Calculated properties

Ca2ScMoO6 [C2/m] by DFT (PBEsol) => cell volume per atom 12.0 Å³/atom
carbon diselenide [P42/mnm] by rVV10 => cell volume per atom 29.4 Å³/atom
CdGaAlSe3Te [P1] by DFT (LDA) => cell volume per atom 26.2 Å³/atom
MgLaPd2 [R-3m] by DFT (r2SCAN) => cell volume per atom 21.8 Å³/atom
Ag5Si3 [C2/m] by PET-OMAD-S (machine-learned potential) => cell volume per atom 16.6 Å³/atom
SnClI [Pnma], [010] axis strained uniaxially by +0.5% by rev-vdW-DF2 => cell volume per atom 31.1 Å³/atom
Rb2K2AgAuP2 [Pm], (010) in-plane biaxial strain of +1.5% by DFT (r2SCAN) => cell volume per atom 30.2 Å³/atom
C6N12O16 [P21/c] by r²SCAN+D3(BJ)-ATM => cell volume per atom 11.8 Å³/atom [experiment: volume = 12.14 Å³/atom (298 K, diffraction)]
Ti2Mo5Co [Pmmm], [100] axis strained uniaxially by +1% by DFT (PBEsol) => cell volume per atom 14.7 Å³/atom
Cd2Al2Se3Te2 [P-3m1], (0001) in-plane biaxial strain of +1.5% by HSE06+D3 => cell volume per atom 27.9 Å³/atom
tungsten phosphide [I41md] by HISS+SOC => cell volume per atom 14.1 Å³/atom [experiment: WP (Pnma): volume = 14.39 Å³/atom (diffraction)]
Ta7In [Cmmm], pressurized to 9 GPa by DFT (r2SCAN) => cell volume per atom 17.7 Å³/atom
CeSn [Pm-3m] by DFT (r2SCAN) => cell volume per atom 29.2 Å³/atom
C2H12N12O4 [C2/c], pressurized to 2 GPa by r²SCAN+D3(BJ) => cell volume per atom 8.4 Å³/atom [experiment: C2H12N12O4 (C2/c) at ambient pressure: volume = 9.21 Å³/atom (173 K, diffraction)]
Ta3O8 [Pmma], [010] axis strained uniaxially by -0.75% by DFT (PBEsol) => cell volume per atom 13.3 Å³/atom [experiment: unstrained Ta3O8 (Pmma): volume = 13.02 Å³/atom (diffraction)]
Ca4TiRuO8 [Cmmm] by DFT (r2SCAN) => cell volume per atom 12.6 Å³/atom
beta-CoGa, (111) in-plane biaxial strain of -1.5% by DFT (r2SCAN) => cell volume per atom 11.3 Å³/atom [experiment: unstrained CoGa (Pm-3m): volume = 11.92 Å³/atom (diffraction)]
α-sodium monouranate by DFT (r2SCAN) => cell volume per atom 13.8 Å³/atom [experiment: Na2UO4 (Pccn): volume = 14.49 Å³/atom (diffraction)]
VMo2NbSe8 [P2/m] by DFT (PBEsol) => cell volume per atom 19.1 Å³/atom
Ti3Co5 [Cmmm] by MEAM (force field) => cell volume per atom 12.2 Å³/atom
SiGa [I-4m2] by PET-OMat-S (machine-learned potential) => cell volume per atom 17.2 Å³/atom
Mg2Zn3O5 [Imm2], (001) in-plane biaxial strain of -1.5% by MACE-MPA-0 (machine-learned potential) => cell volume per atom 12.2 Å³/atom
C6H8I4Hg2N2 [P-1], at 2 GPa by r²SCAN+D4 => cell volume per atom 15.7 Å³/atom
NaAlSiSe4 [I-4] by SCAN => cell volume per atom 26.0 Å³/atom
Sr2Cu3O5 [Immm], -0.75% biaxial strain in the (001) plane by DFT (PBEsol) => cell volume per atom 12.1 Å³/atom
Ge3Se4 [C2/m], -1.6% biaxial strain in the (010) plane by MACE-MPA-0 (machine-learned potential) => cell volume per atom 23.3 Å³/atom
Ba2Ag4Sn3Bi [P-4m2] by DFT (PBEsol) => cell volume per atom 26.5 Å³/atom
Mg2Al2ZnS6 [C2/m] by BEEF-vdW => cell volume per atom 18.3 Å³/atom
CuInSe2 [Cmmm], P2/m order with 67% unlike pairs by DFT (PBEsol) => cell volume per atom 20.8 Å³/atom [experiment: CuInSe2 (I-42d): volume = 24.26 Å³/atom (diffraction)]
FePd6Pt [P4/mmm] by DFT (r2SCAN) => cell volume per atom 14.7 Å³/atom
YTaGe [P4/nmm] by hybrid DFT (HSE06) => cell volume per atom 21.1 Å³/atom
GaCoF6 [R-3], [0001] axis strained uniaxially by +1.5% by DFT (r2SCAN) => cell volume per atom 11.6 Å³/atom